Within DFT-PBEsol, MoYRa2O6 (space group Fm-3m) (-0.75% biaxial strain in the (001) plane) is found to have an electronic density of states near the Fermi level (within about 0.2 eV) of 0.342 states/eV per atom, an E(ε) − E(0) of 1.717 meV/atom and an avg. in-plane stress (+ = tension) of -2.526 GPa.
CdYAsSe (space group R3m) was studied in DFT-PBEsol, where its lowest optical phonon frequency at Γ (imaginary shown as negative) equals 24.92 cm-1, its mean clamped-ion dielectric constant equals 7.601 and its static refractive index n(0) averaged over directions equals 2.757.
Within DFT (LDA), InAlZnY3 (space group I4/mmm) is found to have a theoretical energy gap of 0.00 eV.
Within DFT-HSE06, NiK2Sr2O2S2 (space group I4/mmm) is found to have a ΔH_f of -1.61 eV/atom.
C15 Co2Zr (space group Fd-3m) (-0.8% uniaxial strain along [001]) was studied in DFT-PBEsol, where its room-temperature resistivity equals 41.8 micro-ohm cm.
Within DFT-PBEsol, L12 CrNi3 (space group Pm-3m) (-1% uniaxial strain along [001]) is found to have a net magnetic moment μ of 0.53 Bohr magnetons per atom.
Within DFT-HSE06, TcBa2H7 (space group Cm) is found to have an average volume per atom of 14.2 Å³/atom.
HfW5Ga2 (space group P-4m2) was studied in DFT-PBEsol, where its ΔH_f equals 0.00 eV/atom.
Within DFT-r2SCAN, HfNF (space group R-3m) is found to have an average volume per atom of 11.5 Å³/atom.
Within DFT (LDA), ordered Sn0.25Ge0.75 (space group R3m) is found to have an average volume per atom of 24.6 Å³/atom.
Pt2RuV (space group P4/mmm) was studied in BLYP, where its electronic density of states near the Fermi level (within about 0.4 eV) equals 0.961 states/eV per atom, its spin polarization near E_F equals 27.74 % and its largest local spin magnetic moment μ_spin equals 0.557 Bohr magnetons.
TlPbRbBr6 (space group P312) was studied in DFT-PBEsol, where its mean clamped-ion dielectric constant equals 3.704 and its static refractive index n(0) averaged over directions equals 1.925.
AgYSSe (space group P21) was studied in DFT-PBEsol, where its v_t (polycrystal) equals 2.304 km/s and its Debye temperature derived from elastic moduli equals 272.4 K.
SrPdNiZn (space group R3m) was studied in MACE-MPA-0 (machine-learned potential), where its ΔH_f equals -0.33 eV/atom.
ZnAu (space group P-6m2) was studied in PET-OMAD-S (machine-learned potential), where its average volume per atom equals 17.9 Å³/atom. Experimentally, ZnAu (Pm-3m) has a volume of 15.58 Å³/atom (diffraction).
ZnSr5O6 (space group C2/m) was studied in rigid-ion Morse (force field) (remark: without LO-TO splitting), where its ω_max(Γ) equals 504 cm-1.
PtSBr2 (space group P21/m) (-2% biaxial strain in the (100) plane) was studied in DFT (LDA) (remark: without LO-TO splitting), where its ω_max(Γ) equals 395 cm-1.
Within DFT-PBEsol, Cu2SnS3 (space group Imm2) is found to have an average volume per atom of 19.5 Å³/atom. When Cu2SnS3 (Cc) is measured, the volume is 20.11 Å³/atom (diffraction).
Within DFT-PBEsol, W2Y2O9 (space group P-1) is found to have a density ρ of 7.257 g cm⁻³, a mean nearest-neighbor separation of 1.915 angstrom, an a of 6.624 angstrom, a unit-cell parameter b of 6.969 angstrom, a lattice constant c of 7.293 angstrom and a mean Y-site bond distance (CN = 9) of 2.418 angstrom.
CaAg2SiSe2S2 (space group C2) was studied in DFT-HSE06, where its largest normal-mode wavenumber at the simulation cell's Brillouin-zone center equals 516.0 cm-1 and its E_mix (ref. CaAg2SiSe4 and CaAg2SiS4, both I222) equals 4.313 meV/atom.
Within DFT-r2SCAN, zinc-blende GaN (space group F-43m) is found to have an isotropic shear modulus μ (Hill approximation) of 114.2 GPa, an aggregate Young's modulus Y (VRH) of 287.1 GPa, an elastic constant C11 of 286.1 GPa, an elastic constant C12 of 152.2 GPa, an elastic constant C44 of 163.4 GPa and a largest normal-mode wavenumber at the simulation cell's Brillouin-zone center of 686.1 cm-1. Experiment gives it a C11 of 285 GPa (4.7 K, picosecond acoustics). Experiment gives GaN (F-43m) a Young's modulus of 293 GPa (film, Berkovich nanoindentation), a C12 of 149 GPa (film, 515 nm, 295 K, surface Brillouin scattering) and a C44 of 157.7 GPa (film, 515 nm, 295 K, surface Brillouin scattering). Experiment gives GaN (P63mc) a shear modulus of 120 GPa (isotropic average).
EuC2 (space group I4/mmm) (+3% biaxial strain in the (001) plane, other dimensions held) was studied in DFT-r2SCAN, where its lowest optical phonon frequency at Γ (imaginary shown as negative) equals 186.6 cm-1.
IrNaTl2F6 (space group Fm-3m) was studied in PET-MAD-S 1.6 (machine-learned potential), where its polycrystalline longitudinal sound velocity equals 3.257 km/s, its v_t (polycrystal) equals 1.779 km/s and its Debye temperature derived from elastic moduli equals 236.9 K.
Within HSE06+D3(BJ), GeAsSe (space group Pnna) (-3% biaxial strain in the (001) plane) is found to have a theoretical E_g (direct) of 2.652 eV.